Calculated properties

Crystal	Symmetry	Case	Theory	Remark	net spin moment [μB per atom]	experiment
Ag2MnSe2O8	C2/c, No. 15	-	r²SCAN	-	0.00	-
NaLaRu2O6	Amm2, No. 38	(001) biaxial strain, ε = +3%	GGA-PBE	-	0.14	-
LiVF4	I41/a	spins ferromagnetic	revPBE	-	0.33	-
TiNbO4	P-4m2, No. 115	external pressure of 6 GPa	HSE	-	0.17	-
NdGa3	Pm-3m, No. 221	-	WC	-	0.00	-
MoVS2Te2	P3m1, No. 156	under uniaxial strain of +1.5% in the [1-100] direction, other dimensions fixed	PBE+D3(BJ)	-	0.12	-
CoFe	P3m1, No. 156	-	r2SCAN+rVV10	-	2.22	CoFe (CsCl type (B2), Pm-3m): saturation moment per atom 2.35 μB (atomically ordered)
Cu3Au-type MnNi3	-	-	optB88-vdW	-	1.15	saturation moment per atom 1.02 μB (Cu3Au type (L1_2))
Cu2Mn2AsSb	P4mm, No. 99	-1.2% [001] uniaxial strain	DFT-LDA	not the ground state	1.26	-
cubic perovskite KNiF3	Pm-3m	+2.4% uniaxial strain along [110]	PBEsol+U	-	0.00	-
FeCoPdNi	Pmmm	-3% biaxial strain in the (100) plane	r²SCAN	-	1.47	unstrained Fe0.25Co0.25Ni0.25Pd0.25 (alloy, Fm-3m): saturation moment per atom 1.458 μB (50 K, isothermal magnetization curve)
Sr2HfRuO6	P4/mmm, No. 123	(110) biaxial strain, ε = +3%	optB88-vdW	-	0.20	-
Pd2VO4	P42/mbc, No. 135	-	r²SCAN	-	0.00	-
FeSe	Fm-3m, No. 225	external pressure of 3 GPa	GGA-PBE	-	1.39	-
FePtNi2	Pmm2, No. 25	-	r²SCAN	-	1.24	-
MnPdNi2	R3m, No. 160	-	GGA-PBEsol	not the ground state; doubtful	0.74	-
PbCaFeBiO6	F-43m, No. 216	-	AM05+U	-	0.37	-
CaCu5-type LaCo5	P6/mmm, No. 191	+1% [1-100] uniaxial strain	rVV10	-	1.10	unstrained LaCo5 (P6/mmm): saturation moment per atom 1.21 μB
MnNiP	P-62m, No. 189	(0001) biaxial strain, ε = -1.5%	RPBE	-	0.73	-
Mn3Fe3Ni4	P4/mmm, No. 123	+2.4% [110] uniaxial strain	GGA-PBEsol	doubtful	0.97	-
NbCo	Pm-3m, No. 221	+0.5% [111] uniaxial strain	GGA-PBEsol	-	0.00	-
VPt3Se8	P2/m, No. 10	-	DFT-LDA	-	0.12	-
FeCu	P4/mmm	-	r²SCAN	-	1.37	FeCu (alloy, Fm-3m): saturation moment per atom 1.162 μB (0 K, saturation magnetization)
MnFe3Ni12	P4/mmm, No. 123	(001) biaxial strain, ε = -1.6%	GGA-PBEsol	-	1.19	-
Na4Mn4PAs3	Pmm2	-	GGA-PBEsol	-	0.52	-
PtNi2	I4/mmm, No. 139	-	GGA-PBEsol	-	0.58	-
NbMoV2Se8	Pmmm, No. 47	-	GGA-PBEsol	doubtful	0.10	-
Ba3CrF10	Cmcm, No. 63	-	PBE+U	-	0.14	-
Hf3V2Ru2In4	Pbam, No. 55	-	GGA-PBE	-	0.00	-
Fe2PbGeI2	-	sheet	GGA-PBE	-	0.91	-
MnAs	Fm-3m, No. 225	-	DFT-LDA	-	1.57	MnAs (NiAs type, P63/mmc): saturation moment per atom 1.7 μB (0 K)
MnV2As2O10	Fdd2, No. 43	-	PBE+U	-	0.47	-